[TASK] Zr₃S₂Se₄ [P3m1], Sb substitutional on Se (Sb_{Se}) (site 4 of 4), site fraction 1/16 (remark: doubtful: the moment doesn't fit the electron count, so bands are partly filled on this k-mesh): calculated highest occupied to lowest unoccupied eigenvalue gap = 0.000 eV
[HSE06] Zr2TiN [Immm], (010) surface, 6.1 Å film: workfunction = 3.18 eV
[LDA] YAg₉Bi₂ [C2/m], neutral vacancy on the Ag sublattice (V_{Ag}) (site 1 of 3), simulation box of 36 atoms: electronic DOS in a window of about ±0.4 eV centered on the Fermi energy = 0.437 states/eV per atom
[PET-OMat-S (machine-learned potential)] Ag₂CrGaF₈ [Cmmm] (remark: without LO-TO splitting): highest-frequency Γ mode without LO–TO splitting = 531 cm⁻¹
[TASK] MgAg2SiTe4 [I-42m], (100) surface, 15.7 Å film: CBM depth below vacuum = 4.65 eV
[HSE06] Ba₃FeSn₂O₉ [P-3m1], neutral interstitial O (Oᵢ), 30-atom supercell, elemental reference states (remark: doubtful: it includes the strain energy of another functional's geometry): defect formation enthalpy ΔH_f = 1.23 eV
[HSE12s] Zr₁₀FeSb₅ [C2], Sc substitutional on Zr (Sc_{Zr}) (6-fold site), site fraction 1/20 (remark: doubtful: the cells may be in different spin or electronic states, so their differences needn't come from the stated change): spin polarization near the Fermi level = -5.56 %, total spin magnetic moment of the cell = 5.435 μ_B
[r2SCAN] Sr₂Ni₄SnSb₃ [P-4m2], neutral vacancy on the Sb sublattice (V_{Sb}) (4-fold site), 30-atom supercell, elemental reference states: defect formation enthalpy ΔH_f = 2.13 eV
[HISS] RuRh₂Ga₃ (110) surface [P4/mmm], thickness t = 8.5 Å (remark: doubtful): workfunction = 4.79 eV
[MACE-MPA-0 (machine-learned potential)] ScPt₅ [P6/mmm]: VRH shear modulus G = 58.53 GPa, VRH Young's modulus = 159.3 GPa, c11 = 275.6 GPa, c12 = 163.5 GPa, c13 = 125.0 GPa, c33 = 337.1 GPa
[SOGGA11] Sr₅Au₂Sn₅ [C2/m]: electronic DOS in a window of about ±0.4 eV centered on the Fermi energy = 0.524 states/eV per atom
[PBEsol] Sc₅Ru₄Pt [P4/mmm] (remark: without LO-TO splitting): highest-frequency Γ mode without LO–TO splitting = 311 cm⁻¹
[r2SCAN] Zr3GeO8 [P-43m] (remark: doubtful): hole effective mass m_h* harmonically averaged over directions = 2.914 m_0
[r2SCAN] MgFe₂ [Fd-3m], neutral vacancy on the Mg sublattice (V_{Mg}), simulation box of 24 atoms: electronic DOS in a window of about ±0.4 eV centered on the Fermi energy = 0.755 states/eV per atom, spin polarization near the Fermi level = -55.60 %, total spin magnetic moment of the cell = 41.57 μ_B, largest on-site spin moment = 2.803 μ_B
[r2SCAN] V₂PdNi [Cmmm]: electronic DOS in a window of about ±0.4 eV centered on the Fermi energy = 0.901 states/eV per atom, VRH shear modulus G = 92.94 GPa, VRH Young's modulus = 244.3 GPa, Poisson's ratio (Voigt–Reuss–Hill average) = 0.315, longitudinal sound speed in the polycrystalline material = 6.282 km s⁻¹, shear sound speed (polycrystalline) = 3.268 km s⁻¹
[r2SCAN+rVV10] δ-GaSe, 2D slab, 1 layer thick: ionisation energy = 6.08 eV; vs observed: GaSe (P-6m2): ionisation energy = 5.4 eV (ultraviolet photoemission in ultrahigh vacuum)
[PBEsol] YMnC₂ (11-20) surface [P6₃/mmc], thickness t = 8.4 Å (remark: doubtful): workfunction = 3.02 eV
[HSE06] Na2SeS [P63mc]: hole effective mass m_h* harmonically averaged over directions = 0.888 m_0, formation energy referenced to the P63/mmc phases of NaSe and NaS = 12.63 meV/atom
[HSE06] TaWMo, film, in (100) orientation,, ≈13 Å thick, Mo → Nb substitution at the outermost Mo sites: workfunction = 4.12 eV
[r2SCAN] CsFeI₃ [C2/m]: total magnetic moment per atom = 0.80 μB per atom
[LDA] TiNb₂Mo (110) surface [F-43m], thickness t = 6.8 Å: workfunction = 4.37 eV
[PBEsol] TiTaO4 [P21/c], neutral O vacancy (next to 1 Ta and 2 Ti), 36-atom cell: electronic DOS in a window of about ±0.4 eV centered on the Fermi energy = 0.432 states/eV per atom, spin polarization near the Fermi level = 17.49 %, total spin magnetic moment of the cell = 1.614 μ_B, largest on-site spin moment = 0.399 μ_B
[mBEEF] Mg₄PdAg₂ [R-3m], Cd substitutional on Ag (Cd_{Ag}), site fraction 1/8 (remark: doubtful: it includes the strain energy of another functional's geometry): substitution energy E_sub = 0.28 eV
[r2SCAN] Al4AsSb3 [I-42m], neutral Al vacancy (site 2 of 2), 32-atom cell: average outward breathing displacement of the defect's nearest neighbours = -0.122 angstrom, greatest distance moved by any host atom = 0.218 angstrom